Computed values

With r2SCAN, we obtain for monoclinic Mg2BeO3 in C2/c a V/N of 9.8 Å³ per atom.
With r2SCAN, we obtain for orthorhombic Ru2O5 in Pbcm a magnetic moment per atom of 0.00 μB per atom.
With r2SCAN, we obtain for the (100) surface of Cr3GaC in Pm-3m a surface energy γ of 1.72 J m-2.
With r2SCAN, we obtain for tetragonal NbPt3Si in P4/nmm a heat of formation of -0.77 eV per atom.
Experimentally, PdIn (Pm-3m) has a formation enthalpy of -122.8 kJ/mol (powder, 320 K, liquid-tin solution calorimetry). With the RPA on formation and cohesion (on r2SCAN's orbitals), we obtain for cubic PdIn in Pm-3m (remark: from fcc In) an E_f (RPA) of -0.59 eV per atom.
Calculations on La5RuTl2 in Pbam with r2SCAN yield a density of 7.82 g cm⁻³, an energy relative to the most stable decomposition products of -5 meV atom⁻¹, a cohesion energy of 4.22 eV per atom and a DOS at EF of 0.93 per eV per atom.
Calculations on tetragonal Ba8Mo8O23 in P4/mmm with r2SCAN yield a heat of formation of -2.56 eV per atom.
Calculations on FeSbO4 in P21/c with r2SCAN+U yield a largest atom-resolved magnetic moment of 4.03 μB, a μ0M of 0.00 T and an E(lowest non-FM order) − E(FM) of -80 meV per magnetic atom.
Calculations on monoclinic NiB3 in C2/m with r2SCAN yield a V/N of 7.6 Å³ per atom.
With r2SCAN+U, we obtain for triclinic NiGeRuO5 in P-1 a magnetic moment per atom of 0.25 μB per atom.
With r2SCAN, we obtain for triclinic BaLaNbO5 in P-1 a V/N of 15.8 Å³ per atom.
With r2SCAN+U, we obtain for trigonal CuMnGaO3 in P3m1 an energy gain ΔE of the spin-spiral (SS) state vs. the lowest collinear state of 17.2 meV per magnetic atom, a twist rate of the spin spiral of 814 ° per nm, a pitch length of the magnetic spiral of 4 Å and a spin-spiral turn angle between the closest neighbors that turn, measured from collinear alignment of 60 deg.
Calculations on orthorhombic AgRuTaO5 in Imma with r2SCAN yield a density of 8.08 g cm⁻³, an energy relative to the most stable decomposition products of 127 meV atom⁻¹ and a cohesion energy of 5.63 eV per atom.
With r2SCAN+rVV10, we obtain for tetragonal ZnInTe in P-4m2 a V/N of 27.8 Å³ per atom.
Calculations on tetragonal Mn2Pd in I4/mmm with r2SCAN+rVV10 yield a density of 8.18 g cm⁻³, a cohesion energy of 4.13 eV per atom and a DOS at EF of 0.676 per eV per atom.
With r2SCAN, we obtain for tetragonal Zr3Mo5N3 in P4/mmm a calculated E_gap of 0.00 eV.